PBE predicts that NiPt [R-3m] has a density of states within about 0.2 eV of the Fermi level of 1.451 states/eV per atom, a mean Fermi velocity of 3.290 10⁵ m/s, a spin polarisation near the Fermi level of -67.59 % and a largest spin moment on one atom of 0.810 μB. When Ni0.5Pt0.5 (alloy, Fm-3m) is measured, the ordered moment is 0.28 μB (for Ni, magnetic diffuse neutron scattering).

HSE06 predicts that AgTaO3 (silver tantalate) [R-3c] (uniaxially strained by -0.75% along [0001]) has a computed smallest direct gap of 3.322 eV.

rev-vdW-DF2 gives W2Ti2SeSTe6 [Pm] (+0.75% biaxial strain parallel to (001)) a lattice constant a of 6.157 Å, a lattice constant b of 3.545 Å, a lattice constant c of 13.80 Å, a density of 7.392 g/cm³, a mean distance to the nearest neighbour of 2.619 Å and a shortest distance from Te to its first shell of neighbours of 2.737 Å.

PBEsol predicts that Ti4MoN5 [P-6m2] (at the lattice parameters of W4MoN5) has a mean distance to the nearest neighbour of 2.145 Å and a mean distance from the Ti site to its 6 nearest neighbours of 2.192 Å.

LDA predicts that Fe3SSe2 [P-3m1] (remark: doubtful: it includes the strain energy of another functional's geometry) has a formation energy of -0.16 eV per atom.

PBEsol gives Cd3Hg3SeTe5 [Cm] a lattice constant a of 23.62 Å, a lattice constant b of 4.571 Å, a lattice constant c of 7.882 Å, a density of 6.848 g/cm³, a mean distance to the nearest neighbour of 2.760 Å and a β of the conventional cell of 109.3 °.

r2SCAN predicts that CuPt-ordered GaAlAs2 [R3m] (uniaxially strained by -0.75% along [0001]) has a hole mass (harmonic mean over directions) of 0.232 m_e, an energy relative to the unstrained cell of 0.579 meV/atom and a uniaxial stress, positive in tension of -1.044 GPa.

HSE06@PBE predicts that a sheet of GeNBr (on the lattice of SnNBr) has an ionization potential of 7.58 eV.

PBEsol gives MoC (molybdenum monocarbide) [F-43m] a density of 7.145 g/cm³, a mean distance to the nearest neighbour of 2.012 Å, a lattice constant a of 4.647 Å and a mean distance from the Mo site to its 4 nearest neighbours of 2.012 Å. In the lab, MoC (hexagonal close-packed) shows a density of 8.88 g/cm³ (theoretical density).

Tersoff (force field) gives SC16 GaAs [Pa-3] a lowest optical phonon at the zone centre (negative if imaginary) of 49.25 cm⁻¹.

MACE-MPA-0 (machine-learned potential) gives Zr5Te2Se2 [C2/m] a lowest optical phonon at the zone centre (negative if imaginary) of 75.65 cm⁻¹.

RPBE gives Nb7Co6 μ phase a formation energy of -0.16 eV per atom.

HSE06@PBE predicts that MgHgZn2S4 [P3m1] ((0001) biaxial strain, ε∥ = +2.4%, ε⊥ = 0) has a computed smallest direct gap of 1.790 eV.

PBEsol gives PtCu3Al8 [C222] a formation energy of -0.32 eV per atom.

PET-OMAD-S (machine-learned potential) predicts that La3CI5 [P-1] has a formation energy of -1.34 eV per atom.

SCAN predicts that BaSrZr2O6 [I-42m] has a mean electron effective mass of 0.70 electron masses.

PET-OMat-S (machine-learned potential) predicts that AgSb3 [Pm-3m] has a volume of 25.6 Å³ per atom.

Stillinger-Weber (force field) predicts that Zn2SSe [Ima2] has a volume of 21.5 Å³ per atom.

LDA gives MnSe [I-4m2] (-2% biaxial strain in the (110) plane) a strain normal to the (110) plane of 3.013 %.

PBEsol predicts that FeNiB2 [Amm2] (+2% uniaxial strain along [010]) has a net magnetic moment of 0.26 μB per atom.

LDA predicts that B2 RuGa has a density of states within about 0.2 eV of the Fermi level of 0.929 states/eV per atom and a mean Fermi velocity of 4.709 10⁵ m/s.

EAM (force field) predicts that W2Ta3 [Fmmm] has a lowest optical phonon at the zone centre (negative if imaginary) of 54.00 cm⁻¹.

r2SCAN+SOC gives ZrVC2 [R-3m] a density of states within about 0.2 eV of the Fermi level of 0.435 states/eV per atom and a mean Fermi velocity of 4.122 10⁵ m/s.

PBE+U gives Cu2MnSnO4 [Pmn21] a formation energy of -1.32 eV per atom.